First-principles data

Crystal & Symmetry & System & Functional & Mean atomic volume [A^3/atom] & expt. \\
\hline
BiSbV$_2$O$_8$ & P2 & - & PBEsol+U & 15.5 & - \\
Sr2CaMgO4 & I-4m2 & - & r2SCAN meta-GGA & 14.5 & - \\
Y3RuNi2 & P4/mmm & - & optPBE-vdW & 19.6 & - \\
Al$_3$GaC$_2$O$_2$ & Fmm2 & - & DFT (PBEsol) & 11.4 & - \\
In$_2$Al$_4$N$_3$As$_3$ & P3m1 & - & r2SCAN meta-GGA & 17.9 & - \\
KLaTl$_2$I$_6$ & R3 & - & WC & 46.2 & - \\
CsLi2BiBr6 & R-3 & - & r²SCAN+D4 & 36.7 & - \\
rock salt lead telluride & - & +1.5% strain applied along the [110] axis & r²SCAN+SOC & 34.9 & unstrained PbTe (Fm-3m): volume 33.61 Å³/atom (298 K, diffraction) \\
KPbSb & P6$_3$mc & - & AM05 & 37.9 & - \\
body-centered cubic vanadium & - & R-3m starting geometry & GAM & 13.6 & volume 13.86 Å³/atom (diffraction) \\
Mg3NBi & Pm-3m & at 5 GPa & DFT (PBEsol) & 16.0 & - \\
1T-ZrTe2 & P-3m1 & +4.5% uniaxial strain along [1-100] & HSE06+D3(BJ) & 28.5 & - \\
Cd$_2$SrWO$_6$ & C2/m & - & r2SCAN meta-GGA & 13.8 & - \\
Sn$_2$PbGeSe$_8$ & P2/m & - & DFT-LDA & 23.0 & - \\
Zr$_4$Nb$_4$Al$_3$Ga & Amm2 & - & PET-MAD-S 1.6 (machine-learned potential) & 19.7 & - \\
Pd$_3$In & Pm-3m & - & r²SCAN+SOC & 16.0 & - \\
cadmium gallate spinel & - & - & HSE06 hybrid DFT & 11.4 & - \\
MgLaScPt$_2$ & F222 & - & r2SCAN meta-GGA & 21.9 & - \\
ZrVNb$_2$N$_4$ & Pmm2 & - & MACE-MPA-0 (machine-learned potential) & 10.7 & - \\
HfNiP & P-6m2 & - & WC & 14.2 & - \\
MgHgZn$_2$S$_4$ & R3m & - & PET-MAD-S 1.6+D3(BJ) (machine-learned potential) & 21.5 & - \\
Be$_2$Cd$_2$STe$_3$ & P-4m2 & - & MACE-MPA-0 (machine-learned potential) & 26.4 & - \\
NaHf2N3 & P-3m1 & +0.5% biaxial strain in the (0001) plane & r2SCAN meta-GGA & 12.7 & - \\
Ti3Mn & Immm & at 6 GPa & DFT-LDA & 13.7 & - \\